First-principles data

Calculations on Cd3S2Se in C2/m (-3.6% biaxial strain in the (001) plane) with GGA-PBEsol yield a lattice constant a of 16.28 Å, a lattice constant b of 3.739 Å, a lattice constant c of 8.014 Å, a density of 6.688 g/cm³, a mean distance to the nearest neighbour of 2.629 Å and a shortest distance from Se to its first shell of neighbours of 2.641 Å.
Calculations on LaNO$_{2}$Ti in Pmma, No. 51 (pressurized to 10 GPa) with r²SCAN yield a longest distance from O to its first shell of neighbours of 2.032 Å and a change in volume of -4.549 %.
Calculations on BaCa$_{2}$O$_{9}$Ti$_{3}$ in Cmmm, No. 65 (+0.5% isotropic strain within the (100) plane) with GGA-PBEsol yield a longest distance from Ti to its first shell of neighbours of 1.962 Å and a strain normal to the (100) plane of -0.338 %.
With rSCAN, we obtain for O$_{6}$OsSr$_{2}$Zr in P4/mmm, No. 123 a magnetic moment of 0.20 μB per atom.
Calculations on HfSe$_{8}$Ti$_{2}$Zr in Pmm2, No. 25 (+1% isotropic strain within the (001) plane) with GGA-PBEsol yield an energy relative to the unstrained cell of 2.719 meV/atom and a mean in-plane stress, positive in tension of 1.890 GPa.
With WC, we obtain for Li$_{2}$O$_{4}$SiSr in P3$_{1}$21, No. 152 ([11$\bar{2}$0], [1$\bar{1}$00] shear strain component = +3.38%) a calculated smallest direct gap of 4.965 eV.
Calculations on CuAl2O2S2 in Imma (+1.5% uniaxial strain along [010]) with GGA-PBE yield a calculated band gap of 0.00 eV.
Calculations on B$_{2}$NP in Cmm2, No. 35 (pressurized to 4.5 GPa) with GFN1-xTB (tight binding) yield a lowest optical phonon at the zone centre (negative if imaginary) of -177.6 cm⁻¹.
With PET-MAD-S 1.6 (machine-learned potential), we obtain for C$_{2}$GaInY$_{6}$ in Fm$\bar{3}$m, No. 225 a volume of 23.2 Å³ per atom.
With r²SCAN, we obtain for V in Im-3m a bulk modulus of 194 GPa. Measurements on V (Im-3m) find a bulk modulus of 158 GPa.
Calculations on AgO$_{7}$ScTa$_{2}$ in P4/mmm, No. 123 with MACE-MPA-0+D3(BJ) (machine-learned potential) yield a volume of 14.0 Å³ per atom.
With HSE, we obtain for ordered MoS$_{0.5}$Se$_{1.5}$ in P3m1, No. 156 a calculated band gap of 1.00 eV.
Calculations on Sb in P63/mmc with r²SCAN (remark: doubtful) yield a volume of 27.1 Å³ per atom. Measurements on it find a volume of 25.11 Å³/atom (diffraction).
Calculations on Cu2GaAlO4 in C2/m (-1.5% biaxial strain in the (001) plane) with PET-OMat-S (machine-learned potential) yield a volume of 10.6 Å³ per atom.
Calculations on O$_{6}$Sn$_{5}$ in P2$_{1}$/c, No. 14 (+1% uniaxial strain parallel to [001]) with PBE+D3(BJ) yield a lattice constant a of 13.43 Å, a lattice constant b of 4.852 Å, a lattice constant c of 5.921 Å, a density of 5.945 g/cm³, a mean distance to the nearest neighbour of 2.095 Å and a shortest distance from Sn to its first shell of neighbours of 2.092 Å.
With GGA-PBEsol, we obtain for GeSb$_{2}$Se$_{2}$Te$_{2}$ in Imm2, No. 44 (pressurized to 0.5 GPa) a lattice constant a of 5.794 Å, a lattice constant b of 5.866 Å, a lattice constant c of 11.61 Å, a density of 6.138 g/cm³, a mean distance to the nearest neighbour of 2.719 Å and a shortest distance from Sb to its first shell of neighbours of 2.597 Å.